Simulation summary

Within PET-OMAD-S (machine-learned potential), trigonal Zn₂Cd₄Se₃Te₃ (P3m1, #156) is found to have a bulk modulus of 47 GPa.
GeSiO4 (F-43m) was studied in DFT-r2SCAN, where its bulk modulus equals 140 GPa.
Within MACE-MPA-0 (machine-learned potential), Al6P5As (P3m1) is found to have a bulk modulus of 94 GPa.
rhombohedral BiPSTe₂ (R3m, #160) was studied in PBE+D3(BJ), where its bulk modulus equals 42 GPa.
niobium metal was studied in AM05, where its bulk modulus equals 186 GPa. Experimentally, it has a bulk modulus of 170 GPa.
rock-salt InP (Fm-3m) was studied in DFT-r2SCAN, where its bulk modulus equals 85 GPa. When InP (Fm-3m) is measured, the bulk modulus is 130 GPa (NaCl, high-pressure phase, extrapolated to zero pressure, ADXD).
orthorhombic Re₂Ag (Cmmm, #65) was studied in PET-MAD-S 1.6 (machine-learned potential) (remark: doubtful: it relaxed to a cell whose proportions differ from the given one's by over 8%), where its bulk modulus equals 260 GPa.
hexagonal VTa₂N₃ (P6̄m2, #187) was studied in SevenNet-0 (machine-learned potential), where its bulk modulus equals 327 GPa.